DFT (r2SCAN) predicts that orthorhombic Nb$_3$B$_4$ [Immm, no. 71] has a formation energy of -0.84 eV per atom.
DFT (r2SCAN) predicts that rhombohedral Ti$_3$N$_2$ [R$\bar{3}$c, no. 167] has a formation energy of -1.62 eV per atom.
DFT (r2SCAN) predicts that La2ZrO5 [Pnma] has a formation energy of -3.74 eV per atom.
DFT (r2SCAN) predicts that B20 NiSi [P213] has a formation energy of -0.37 eV per atom. In experiments on NiSi (Pnma), the formation enthalpy is -20.6 kcal/mol, or -0.447 eV/atom (298 K).
DFT (r2SCAN) gives tetragonal Zn$_4$SeS$_3$ [I$\bar{4}$2m, no. 121] a formation energy of -0.94 eV per atom.
DFT (r2SCAN) predicts that Mg3Se2S [Cmc21] has a formation energy of -1.53 eV per atom.
DFT (r2SCAN) predicts that monoclinic VAs$_2$ [C2/m, no. 12] has a formation energy of -0.44 eV per atom.
DFT (r2SCAN) gives monoclinic LaB$_3$O$_6$ [P2$_1$/c, no. 14] a formation energy of -2.98 eV per atom.
DFT (r2SCAN) predicts that orthorhombic V$_4$C$_3$ [Cmmm, no. 65] has a formation energy of -0.58 eV per atom.
DFT (r2SCAN) predicts that tetragonal V$_4$MoMn [P4/mmm, no. 123] has a formation energy of -0.10 eV per atom.
r²SCAN+rVV10 predicts that monoclinic Na$_2$SeO$_3$ [P2$_1$/c, no. 14] has a formation energy of -1.61 eV per atom. Measurements on Na2SeO3 (P21/c) find a formation enthalpy of -959 kJ/mol (298 K).
DFT (r2SCAN) predicts that Mo2Si [I4/mcm] has a formation energy of -0.32 eV per atom.
DFT (r2SCAN) predicts that tetragonal MgWRh$_2$ [I4/mmm, no. 139] has a formation energy of -0.18 eV per atom.
DFT (r2SCAN) gives half-Heusler YPdBi [F-43m] a formation energy of -1.05 eV per atom.
DFT (r2SCAN) predicts that tetragonal CoZn$_3$ [I4/mmm, no. 139] has a formation energy of -0.03 eV per atom.
optB86b-vdW gives trigonal BiGeTe$_3$ [P$\bar{3}$1m, no. 162] a formation energy of -0.14 eV per atom.
DFT (r2SCAN) predicts that orthorhombic HfMnGe [Pnma, no. 62] has a formation energy of -0.62 eV per atom.
DFT (r2SCAN) predicts that C<sub>4</sub>MnSc<sub>3</sub> [Immm, #71] has a formation energy of -0.55 eV per atom.
DFT (r2SCAN) predicts that tetragonal CuBe$_2$GaS$_4$ [I$\bar{4}$2m, no. 121] has a formation energy of -0.94 eV per atom.
r²SCAN+rVV10 gives MAB phase Mn$_2$AlB$_2$ [Cmmm, no. 65] a formation energy of -0.41 eV per atom.
DFT (r2SCAN) predicts that hexagonal MoNiP [P$\bar{6}$2m, no. 189] has a formation energy of -0.58 eV per atom.
DFT (r2SCAN) predicts that Mn2FeAl3 [P4/mmm] has a formation energy of -0.28 eV per atom.
DFT (r2SCAN) predicts that cubic BaPaO$_3$ [Pm$\bar{3}$m, no. 221] has a formation energy of -3.45 eV per atom.
DFT (r2SCAN) gives orthorhombic SrMg$_5$Sn$_2$ [Immm, no. 71] a formation energy of -0.30 eV per atom.
DFT (r2SCAN) gives cubic MgO$_2$ a formation energy of -1.87 eV per atom. When it is measured, the formation enthalpy is -622 kJ/mol (298 K).
r²SCAN+rVV10 predicts that tetragonal CaC$_4$O$_4$ [I4$_1$/amd, no. 141] has a formation energy of -1.24 eV per atom.
DFT (r2SCAN) gives Cr3Si-type Mo$_3$Al a formation energy of -0.26 eV per atom.
DFT (r2SCAN) gives cubic ZrAl$_3$ a formation energy of -0.50 eV per atom. Experiment gives ZrAl3 (I4/mmm) a formation enthalpy of -196 kJ/mol (Knudsen effusion).
DFT (r2SCAN) gives orthorhombic Cs$_2$Au$_3$Bi$_4$ [Fmmm, no. 69] a formation energy of -0.28 eV per atom.
DFT (r2SCAN) predicts that tetragonal Cu$_5$Ag$_4$ [I4/mmm, no. 139] has a formation energy of 0.05 eV per atom.
DFT (r2SCAN) predicts that Fe2P-type Ni$_2$P has a formation energy of -0.49 eV per atom. Experimentally, Ni2P (P-62m) has a formation enthalpy of -44 kcal/mol, or -0.636 eV/atom (298 K).
r²SCAN+rVV10 gives orthorhombic Cu$_6$InGe [Pmm2, no. 25] a formation energy of 0.00 eV per atom.